r²SCAN run on VRhH (P4/mmm, no. 123) finished: atomic volume = 9.6 Å^3/atom
r2SCAN+rVV10 run on CsRb2TcBr8 (P2/m) finished: atomic volume = 33.4 Å^3/atom
r²SCAN run on K2Pt(NO2)3Cl3 (P21/m, no. 11) finished: atomic volume = 17.9 Å^3/atom
r²SCAN run on MoZn3 (Pm-3m) finished: atomic volume = 14.0 Å^3/atom
r²SCAN run on GaTiV3Se8 (R3m, no. 160) finished: atomic volume = 21.4 Å^3/atom
r²SCAN run on EuCu(CO3)2 (C2/c, no. 15) finished: atomic volume = 11.3 Å^3/atom
r2SCAN+U run on SrNiF6 (R-3, no. 148) finished: atomic volume = 13.4 Å^3/atom; vs experiment: SrNiF6 (R-3m): volume 12.02 Å³/atom (diffraction)
r²SCAN run on LiNb3Cl8 (Cmce, no. 64) finished: atomic volume = 24.1 Å^3/atom